DFT results

The (100) surface of YAcO3 (space group Pnma) was studied in r²SCAN, where its ionization energy equals 5.2 eV.
Within HSE, zinc indium niobium nitride (Zn₂InNbN₄) (space group Pm) is found to have a calculated least direct gap of 1.83 eV and a calculated band gap with spin-orbit coupling of 1.83 eV.
Within r2SCAN+rVV10, a BiIO₁₂Zn₆(112̄0) slab (space group R3̄) is found to have a semilocal ionisation energy of 6.84 eV and a semilocal electron affinity of 5.49 eV.
Na5O2(OH) (space group Cmc21) was studied in r2SCAN+rVV10, where its density equals 2.31 g/cm³, its energy above competing phases equals 29 meV/atom and its cohesive energy equals 3.22 eV/atom.
GdLu2H3O3 (space group Imm2) was studied in HSE, where its calculated band gap equals 4.8 eV.
SrSc2O4 (space group Fd-3m) was studied in GGA-PBEsol, where its shear modulus equals 40 GPa and its Young's modulus equals 109 GPa.
scandium aluminum carbide (ScAl₃C₃) (space group Pnma) was studied in SCAN, where its density equals 3.34 g/cm³.
A neutral iodine vacancy defect in cesium palladium iodide (Cs₆PdI₄) (space group R3̄c) (μ_I at the I-rich limit) was studied in r2SCAN+rVV10, where its formation energy equals 3.6 eV.
strontium calcium oxide (SrCa₂O₃) (space group Immm) was studied in r²SCAN, where its bulk modulus equals 107 GPa.
Within r²SCAN, the (001) surface of TlSrPb2SnV3O12 (space group P-1) is found to have an ionization energy of 6.5 eV.
Within r²SCAN, the Co-Ni compound CoNi₇ (space group P2₁/m) is found to have a shear modulus of 86 GPa and a Young's modulus of 227 GPa.
tantalum nitride (TaN) (space group P6̄m2) was studied in r²SCAN, where its bulk modulus equals 346 GPa. As measured, TaN (P-62m) has a bulk modulus of 288 GPa (powder, synchrotron X-ray diffraction in a diamond anvil cell).
Within r²SCAN, a Ba₆O₁₈Te₂Ti₃(0001) slab (space group R3̄m) is found to have an ionization energy of 4.9 eV.
Within GGA-PBEsol, the Sc-Co-Ga compound Sc₂Co₃Ga (space group P6₃/mmc) is found to have a volume of 14 Å³ per atom.
Zn3N2 (space group Ia-3) was studied in OFR2, where its volume equals 11 Å³ per atom.
Within r²SCAN, a (001) slab of copper tantalum oxide (Cu₃Ta₄O₁₂) (space group C2/m) (remark: may be polar) is found to have a surface energy of 1.1 J/m².
indium tungsten oxide (InW₂O₆) (space group Ima2) was studied in r²SCAN, where its volume equals 15 Å³ per atom.
Hf₂N₂Te (space group Immm) was studied in HSE, where its magnetic moment equals 0.0 μB per atom.
Hf2TaV3O14 (space group R-3) was studied in r2SCAN+U, where its shear modulus equals 32 GPa and its Young's modulus equals 83 GPa.
yttrium tantalum technetium oxide (Y₁₁Ta₄TcO₂₈) (space group P1) was studied in r²SCAN, where its volume equals 13 Å³ per atom.
Within r²SCAN, Co₂Ge₂RuSc₈SnZr₄ (space group Immm) is found to have a volume of 20 Å³ per atom.
As₃O₁₅Ta₂V (space group P2/c) was studied in r2SCAN+D4, where its density equals 5.85 g/cm³ and its energy above competing phases equals 7 meV/atom.
Lu₄O₃₅STa₁₂ (space group Cm) was studied in r2SCANh, where its formation energy equals -3.2 eV per atom.
Within r²SCAN, a (010) slab of Rh-Pb-Bi compound RhPbBi (space group Fmmm) is found to have a surface energy of 0.3 J/m².
B₄CsO₁₀Tl₃Zn₂ (space group P1̄) was studied in r²SCAN, where its shear modulus equals 8 GPa and its Young's modulus equals 22 GPa.
Within r²SCAN, NaZr6Ni3As7 (space group P-6m2) is found to have a magnetic moment of 0.0 μB per atom.
lithium magnesium gallium sulfide (LiMg₁₄GaS₁₆) (space group I4/mmm) was studied in HSE, where its formation energy equals -1.5 eV per atom.
As₂BaLa₄SSe₂ (space group I4/mmm) was studied in r2SCAN+rVV10, where its density equals 5.85 g/cm³, its energy above competing phases equals 51 meV/atom, its cohesive energy equals 5.52 eV/atom and its states at Fermi level equals 0.35 per eV per atom.
La₅Li₂O₂₆Si₆Y₃ (space group P3) was studied in r²SCAN, where its magnetic moment equals 0.0 μB per atom.
Within RPBE, the (001) surface of Cu24AsSe11 (space group P1) (slab: large) (remark: relaxed again to a volume 9% larger than its try's) is found to have an adsorption energy of H by RPBE of 0.71 eV, an adsorption energy of CO by RPBE of -0.35 eV and an adsorption energy of H less that of CO by RPBE of 1.06 eV.
Ta3Ge2C2 (space group R-3m) was studied in r²SCAN, where its formation energy equals -0.4 eV per atom.
francium lanthanum fluoride (FrLaF₄) (space group Pnma) was studied in r²SCAN, where its density equals 6.47 g/cm³ and its energy above competing phases equals -2 meV/atom.